With MACE-MPA-0 (machine-learned potential), we obtain for Cd2SnMgO4 (P4mm) (remark: without LO-TO splitting) a top zone-centre optical mode of 583 cm-1.
With GFN1-xTB (tight binding), we obtain for InGaN2 (P3m1) (remark: without LO-TO splitting) a top zone-centre optical mode of 466 cm-1.
With DFT-PBEsol, we obtain for YSc4N5 (I4/m, no. 87) (+2% biaxial strain in the (110) plane, other dimensions held) (remark: without LO-TO splitting) a top zone-centre optical mode of 551 cm-1.
With DFT-PBE, we obtain for magnesia (Pm-3n, no. 223) (remark: without LO-TO splitting) a top zone-centre optical mode of 671 cm-1. In the lab, MgO (rocksalt, Fm-3m) shows a highest zone-centre phonon of 396 cm⁻¹ (single crystal, 300 K, infrared spectroscopic ellipsometry).
With MACE-MPA-0 (machine-learned potential), we obtain for Sb2GaP3 (P-6m2, no. 187) (remark: without LO-TO splitting) a top zone-centre optical mode of 208 cm-1.
Calculations on HfZrO4 (P-4m2) (-1.5% biaxial strain in the (001) plane) with rev-vdW-DF2 (remark: without LO-TO splitting) yield a top zone-centre optical mode of 693 cm-1.
Calculations on L12 LuAl3 (-1% biaxial strain in the (001) plane) with PET-OMAD-S (machine-learned potential) (remark: without LO-TO splitting) yield a top zone-centre optical mode of 278 cm-1.
With PET-MAD-S 1.6 (machine-learned potential), we obtain for NbWAl6 (P4/mmm, no. 123) (remark: without LO-TO splitting) a top zone-centre optical mode of 375 cm-1.
Calculations on ordered AlP0.5As0.5 (R3m, no. 160) with DFT-PBE (remark: without LO-TO splitting) yield a top zone-centre optical mode of 414 cm-1.
Calculations on ferroelectric orthorhombic zirconium oxide (+3% biaxial strain in the (100) plane) with DFT-PBE (remark: without LO-TO splitting) yield a top zone-centre optical mode of 657 cm-1. Experiment gives unstrained ZrO2 (monoclinic, P21/c) a highest zone-centre phonon of 757 cm⁻¹ (highest Raman-active mode, Raman spectroscopy).
Calculations on Ge3HfO8 (P2/m, no. 10) with DFT-PBEsol (remark: without LO-TO splitting) yield a top zone-centre optical mode of 814 cm-1.
Calculations on YPb2TaO6 (Amm2, no. 38) with r2SCAN+rVV10 (remark: without LO-TO splitting) yield a top zone-centre optical mode of 796 cm-1.
With DFT-PBE, we obtain for BaTaO3 (Pm-3m, no. 221) (+3% biaxial strain in the (111) plane) (remark: without LO-TO splitting) a top zone-centre optical mode of 503 cm-1.
With PET-MAD-S 1.6+D3(BJ) (machine-learned potential), we obtain for CaZnF2I2 (R-3m, no. 166) (remark: without LO-TO splitting) a top zone-centre optical mode of 447 cm-1.
With PET-OMat-S (machine-learned potential), we obtain for RuNi (Pm-3m, no. 221) (remark: without LO-TO splitting) a top zone-centre optical mode of 220 cm-1.
Calculations on Al3As2Sb (P3m1, no. 156) (+1% biaxial strain in the (10-10) plane) with DFT-PBEsol (remark: without LO-TO splitting) yield a top zone-centre optical mode of 360 cm-1.